Q: What does rVV10 give for Si₄CGe₃ (Amm2) (+1.6% uniaxial strain along [010], other dimensions held)?
A: The calculated VBM–CBM gap is 0.00 eV.

Task: estimate the DFT (PBE) result for a sheet of Nb2SnMoS8.
Answer: calculated VBM–CBM gap 0.00 eV

Q: What does DFT (LDA) give for Sn4S7Se (R3m)?
A: The calculated VBM–CBM gap is 0.74 eV.

Task: estimate the hybrid DFT (HSE06) result for Nb₂AsP (P1).
Answer: calculated VBM–CBM gap 0.00 eV

Q: What does LAK give for ZrSiC₂ (Cm)?
A: The calculated VBM–CBM gap is 0.60 eV.

Q: What does WC give for an atomically thin sheet of Bi₂Se₂Te (+1.6% biaxial strain in its plane)?
A: The calculated VBM–CBM gap is 1.00 eV.

Task: estimate the HSE06@PBE result for WZrRb₂Cl₆ (P3̄m1) (on the lattice of Cs2ZrWCl6).
Answer: calculated VBM–CBM gap 0.85 eV

Task: estimate the DFT (r2SCAN) result for GaIn₂Se₃ (C2/m) (-4.5% biaxial strain in the (001) plane).
Answer: calculated VBM–CBM gap 1.40 eV

Q: What does RPBE give for ferroelectric TaLiO₃ (R3c)?
A: The calculated VBM–CBM gap is 3.68 eV.
In the lab, it shows a band gap of 4.7 eV.

Task: estimate the PW91 result for HfLi₈O₆ (R3̄) (at 9 GPa).
Answer: calculated VBM–CBM gap 5.63 eV

Q: What does DFT (PBE) give for MoNbN₂ (P3m1) (at 4 GPa)?
A: The calculated VBM–CBM gap is 0.00 eV.

Task: estimate the GW (G0W0@PBE) result for ferroelectric NaNO₂ (+1.6% uniaxial strain along [010]).
Answer: calculated VBM–CBM gap 6.62 eV
In experiments on unstrained NaNO2 (Imm2), the optical gap is 3.22 eV (77 K, optical absorption onset).

Q: What does DFT (LDA) give for V4GaS8 (F-43m) (+1.2% uniaxial strain along [001])?
A: The calculated VBM–CBM gap is 0.00 eV.
Experiment gives unstrained V4GaS8 (cubic lacunar spinel, F-43m) a band gap of 0.26 eV (single crystal, 300 K, infrared reflectivity).

Q: What does DFT (LDA) give for Mo₃W₂N₅ (P6̄m2) (+2.4% uniaxial strain along [0001])?
A: The calculated VBM–CBM gap is 0.00 eV.

Q: What does GW (G0W0@LDA) give for 2H-WTe₂ (-0.75% uniaxial strain along [1-100])?
A: The calculated VBM–CBM gap is 1.14 eV.
In experiments on WTe2 (1T', 6-layer polytype), the band gap is 0.06 eV (quantum spin Hall monolayer on bilayer graphene/6H-SiC, scanning tunneling spectroscopy).

Task: estimate the DFT (r2SCAN) result for GaInO₃ (R32).
Answer: calculated VBM–CBM gap 2.30 eV
Experiment gives GaInO3 (β-Ga2O3 type, C2/m) a band gap of 3.3 eV (approximate).

Q: What does GW (G0W0@PBEsol) give for Al₄Te₂SeS (P3m1) (at 2 GPa)?
A: The calculated VBM–CBM gap is 1.35 eV.

Task: estimate the DFT (PBEsol) result for SrBaF₂Cl₂ (Imma) (-1% uniaxial strain along [010]).
Answer: calculated VBM–CBM gap 5.50 eV

Q: What does DFT (PBEsol) give for ferroelectric NbLiO₃?
A: The calculated VBM–CBM gap is 3.49 eV.
When it is measured, the optical gap is 3.91 eV (UV absorption edge at an absorption coefficient of 20 cm-1).

Q: What does GW (G0W0@PBE) give for cinnabar (HgS) (P3221) (-3% biaxial strain in the (0001) plane)?
A: The calculated VBM–CBM gap is 1.65 eV.
In the lab, unstrained HgS (α (cinnabar, hexagonal), P3121) shows a band gap of 2.0 eV.

Task: estimate the GW (G0W0@PBE) result for wurtzite GaN (-1% uniaxial strain along [0001]).
Answer: calculated VBM–CBM gap 3.17 eV
Experimentally, unstrained GaN (P63mc) has a band gap of 3.3 eV (298 K).

Q: What does PBE+D3(BJ) give for Ga₂SeS (P3m1) (+2% uniaxial strain along [1-100], other dimensions held)?
A: The calculated VBM–CBM gap is 0.94 eV.

Q: What does PBE+D3(BJ) give for ZnSn₂O₃ (Cmm2) (at 9 GPa)?
A: The calculated VBM–CBM gap is 0.00 eV.

Q: What does DFT (PBEsol) give for Si (C2/m) (+1.2% uniaxial strain along [100])?
A: The calculated VBM–CBM gap is 0.18 eV.
As measured, unstrained Si (Fd-3m) has a band gap of 1.11 eV (300 K).

Task: estimate the hybrid DFT (HSE06) result for Sr₂NaSiI (P4mm) (+2.25% shear strain between [100] and [001]).
Answer: calculated VBM–CBM gap 0.28 eV

Q: What does PBE0@PBE give for Al₅Ga₃As₈ (P3m1) (-2.4% biaxial strain in the (11-20) plane)?
A: The calculated VBM–CBM gap is 2.12 eV.

Task: estimate the GLLB-SC result for GeSi₅N₈ (R3̄m).
Answer: calculated VBM–CBM gap 4.40 eV

Task: estimate the DFT (LDA) result for an atomically thin sheet of GeSc₂Se₄.
Answer: calculated VBM–CBM gap 0.00 eV

Task: estimate the HSE06@PBE result for SiGe (C2/c) (at 1.5 GPa).
Answer: calculated VBM–CBM gap 1.04 eV
Experiment gives Si0.5Ge0.5 (alloy, amorphous) an optical gap of 1.43 eV (film, hydrogenated a-Si,Ge:H, about 50 at.% Ge, magnetron sputtered, Tauc plot).

Task: estimate the DFT (PBEsol) result for Co₃NiSi₈ (R3̄m) (at 7.5 GPa).
Answer: calculated VBM–CBM gap 0.00 eV

Task: estimate the DFT (PBE) result for PdTe2 (P-3m1) (on the lattice of NiTe2).
Answer: calculated VBM–CBM gap 0.00 eV
In the lab, unstrained PdTe2 (P-3m1) shows a band gap of 0 eV (a metal, no gap).

Task: estimate the DFT (PBE) result for PdCuAu (P2/m) (+1.2% shear strain between [100] and [010]).
Answer: calculated VBM–CBM gap 0.00 eV